Crystal	Symmetry	expt.	Theory	Volume [Å³ per atom]
Hf$_{2}$Nb$_{3}$CN$_{4}$	Cm	-	DFT-PBEsol	11
GeC7	P-43m	-	MACE-MPA-0 (machine-learned potential)	7
Ni$_{5}$Pd$_{3}$Si$_{2}$Ge$_{6}$	Pm	-	DFT (r2SCAN)	14
D019 WCo3	P63/mmc	volume = 11.69 Å³/atom (diffraction)	EAM (force field)	12
ordered Hf$_{0.25}$Zr$_{0.75}$N	Imm2	-	DFT (r2SCAN)	12
ordered NaMgSb$_{0.25}$P$_{0.75}$	Cm	-	MACE-MPA-0 (machine-learned potential)	27
SnSi2Ge3	Cm	-	GFN1-xTB (tight binding)	24
CdZnTe2	P3m1	-	DFT (LDA)	30
LiAu3	Pm-3m	volume = 15.68 Å³/atom (diffraction)	SevenNet-l3i5 (machine-learned potential)	17
SrCu2S2	I4/mmm	-	PET-OMat-S (machine-learned potential)	18
In5Ga3Al2As10	Pm	-	DFT-PBE	27
Fe$_{3}$NiP$_{2}$	Pmn2$_{1}$	-	MACE-MPA-0 (machine-learned potential)	11
BiSbS$_{3}$	P2$_{1}$/m	-	SevenNet-0+D3(BJ) (machine-learned potential)	24
SnSi$_{5}$Ge$_{6}$	Pm	-	DFT-PBE	23
PtNiSi	I-4m2	-	PET-OMat-S (machine-learned potential)	14
bcc molybdenum	-	volume = 15.58 Å³/atom (diffraction)	EAM (force field)	16
NiAl3	R-3m	-	DFT-PBE	15
2H-WSSe	P63mc	-	PET-OMat-S+D3(BJ) (machine-learned potential)	19
Li$_{2}$MnTa$_{3}$O$_{8}$	R3m	-	DFT-PBEsol	11
normal spinel magnesium orthostannate	-	-	DFT (LDA)	11
vacancy-ordered double perovskite cesium hexaiodostannate	-	volume = 43.67 Å³/atom (293 K, diffraction)	DFT-PBE	49
ε-cobalt monosilicide	-	-	DFT-PBE	11
NaLiNb2O6	R3	-	DFT (LDA)	11
Hf$_{2}$Pt$_{5}$NiSi$_{8}$	Pm	-	SevenNet-l3i5 (machine-learned potential)	16
YSc$_{3}$In$_{2}$P$_{2}$N$_{4}$	C2/m	-	DFT-PBEsol	15
Zn5S2Se2Te	Imm2	-	DFT-PBEsol	22
1T-tin(IV) selenide	-	volume = 25.64 Å³/atom (diffraction)	DFT (LDA)	25
BiSbSTe$_{2}$	C2/m	-	PBE+D3(BJ)	31
HfSnO$_{4}$	P2$_{1}$/c	-	SevenNet-l3i5 (machine-learned potential)	13
ordered Sn$_{0.25}$Si$_{0.25}$Ge$_{0.5}$	R3m	-	DFT-PBEsol	25
ordered Mg$_{0.5}$Zn$_{0.5}$Se	P3m1	-	DFT-PBE	25
WNi	P4/mmm	-	MACE-MPA-0 (machine-learned potential)	13